Computed values

formula; space group; system; functional; remark; result; observed
In3Ga3P2As2Sb2; Pmn21, no. 31; (2+2) SL; r²SCAN; -; E_form -0.31 eV per atom; -
BaSrPt2As2; P-3m1; 3 + 3 superlattice; GGA-PBE; doubtful: it includes the strain energy of another functional's geometry; E_form -0.93 eV per atom; -
HfSTe; -; two-dimensional structure, bilayer, parallel stacking, S above a hollow site; PBE+D3(BJ); -; "lattice parameter along the a axis 3.668 angstrom; average nearest-neighbor distance 2.666 angstrom; separation of the outermost nuclei along the surface normal 9.971 angstrom; distance between the centres of the two layers 6.565 angstrom"; -
GaAlSbAs; Cm, no. 8; (2+2) SL; GGA-PBE; doubtful; m_e* 0.08 m_e; -
NbMo3; P4/mmm, no. 123; -; optB88-vdW; -; "C33 421.9 GPa; C44 83.63 GPa; highest Γ-point phonon frequency of the simulation cell 249.9 cm⁻¹"; -
FePtB2; Pmc21; -; GGA-PBE; doubtful; density of states within about 0.4 eV of the Fermi energy 0.411 states/eV per atom; -
BSb; -; two-dimensional structure; SCAN; -; ionisation energy 4.65 eV; -
Hf2ZrCBN; Pm, no. 6; (1+1) SL; WC; doubtful: it includes the strain energy of another functional's geometry; E_form -1.19 eV per atom; -
GeSSe; -; two-dimensional structure, two monolayers in the same orientation, selenium above germanium; SevenNet-l3i5+D3(BJ) (machine-learned potential); -; binding energy per unit area between the two layers 0.314 J/m^2; -
Mn2AsP; Pmc21, no. 26; (1+1) SL; LDA; -; "density of states within about 0.4 eV of the Fermi energy 0.666 states/eV per atom; spin polarization P close to the Fermi level -34.88 %; maximum atom-resolved spin moment 1.463 μ_B"; -
InGaAsBi; Pmm2; -; GGA-PBE; -; density of states within about 0.4 eV of the Fermi energy 0.104 states/eV per atom; -
ZrTi2VSi4; Pmmm; -; GGA-PBE; -; E_form -0.46 eV per atom; -
HfTiNbN3; P3m1; -; GGA-PBE; -; density of states within about 0.4 eV of the Fermi energy 0.381 states/eV per atom; -
Sc2TaVAl2As2; Pm, no. 6; (1+1) SL; PET-MAD-S 1.6 (machine-learned potential); -; volume 17.0 Å3/atom; -
MoSe2; -; sheet, two layers, parallel, Se over Mo; PBE+D3(BJ); -; "lattice parameter along the a axis 3.283 angstrom; average nearest-neighbor distance 2.529 angstrom; separation of the outermost nuclei along the surface normal 9.712 angstrom; distance between the centres of the two layers 6.361 angstrom"; -
InTe; -; two-dimensional structure, 180°-twisted bilayer, Te-on-Te stacking; r2SCAN+rVV10; -; theoretical VBM–CBM gap 1.57 eV; -
SnPtS2SeTe; Pm, no. 6; (1+1) SL; GGA-PBEsol; -; volume 22.5 Å3/atom; -
ZrS2; -; two-dimensional structure, bilayer, parallel stacking, S above subsurface S; r²SCAN; -; electron affinity χ 5.37 eV; -
rock-salt NaCl; Fm-3m; -; BLYP; -; volume 23.7 Å3/atom; volume = 22.43 Å³/atom (diffraction)
YInAlN3; P3m1; -; SevenNet-0 (machine-learned potential); -; "C44 82.70 GPa; highest Γ-point phonon frequency of the simulation cell 570.0 cm⁻¹; Poisson's ratio (Voigt–Reuss–Hill average) 0.330; polycrystalline P-wave velocity 6.632 km/s; transverse sound velocity v_t of the polycrystalline aggregate 3.338 km/s; Debye temperature from elastic wave velocities 485.1 K"; -
BP; -; two-dimensional structure, bilayer, 0° twist, B atop B; HSE06; -; ionisation energy 5.13 eV; -
ZrHfGe2; Pmmm; -; PET-MAD-S 1.6 (machine-learned potential); -; E_form -0.51 eV per atom; -
PbMgSe2; P63mc, no. 186; -; GGA-PBE; -; m_e* 0.71 m_e; -
InGaS2; -; sheet, two layers, parallel, S over S; PBE+D3(BJ); -; binding energy per unit area between the two layers 0.188 J/m^2; -